Computed values

C<sub>8</sub>H<sub>12</sub>S<sub>4</sub> in P-1, at p = 0.5 GPa / HSE06+D3 / electron effective mass: 2.20 mₑ
LuAgSi in P-62m, under +2.25% shear between [1-100] and [11-20] / r2SCAN / DOS within ~0.2 eV of E<sub>F</sub>: 0.128 states/eV per atom / strain energy: 1.858 meV/atom / shear stress: 1.408 GPa
BaO<sub>2</sub> in I4<sub>1</sub>/amd / LDA / atomic volume: 23 Å³/atom [lab value: BaO2 (I4/mmm): volume 16.33 Å³/atom (diffraction)]
Pt<sub>6</sub>Cu<sub>8</sub>SnPb in P-1, -1.5% equibiaxial strain in (001) / PET-OMat-S (machine-learned potential) / strain energy: 4.363 meV/atom / mean in-plane normal stress in the tension-positive convention: -3.181 GPa